First-principles data

orthorhombic Br6 Pb4 Se1 [Imm2, No. 44] | HSE06 | calculated lowest direct bandgap: 2.79 eV [measured: optical gap = 1.6 eV (reflection spectra)]
orthorhombic Cd2 Pt1 Sc1 [Cmcm, No. 63] | r2SCAN | net spin moment: 0.00 Bohr magnetons per atom
cinnabar-type mercury(II) telluride | r2SCAN+rVV10 | bulk modulus B0: 27 GPa [measured: HgTe (phase not stated): bulk modulus = 47.6 GPa (4 K, adiabatic)]
rhombohedral Br5 Fr4 Tl1 [R3̄m, No. 166] | HSE06 | calculated lowest direct bandgap: 4.52 eV
rhombohedral Os1 Te1 Th2 [R3̄m, No. 166] | PBE | enthalpy of formation: -0.83 eV/atom
trigonal La2 O6 W1 [P3̄m1, No. 164] | PBE | average volume per atom: 12.7 Å³ per atom [measured: La2 O6 W1 (Pmn21): volume = 15.04 Å³/atom (298 K, diffraction)]
tetragonal As1 Be1 Ti1 [P4/nmm, No. 129] | r2SCAN+rVV10 | density: 5.41 g/cm3 | energy above the lowest-energy combination of other phases: 284 meV/atom | cohesive energy (E_coh): 4.40 eV/atom | DOS at EF: 0.54 per eV per atom
Co3RhN [Pm-3m] | PBE | enthalpy of formation: 0.09 eV/atom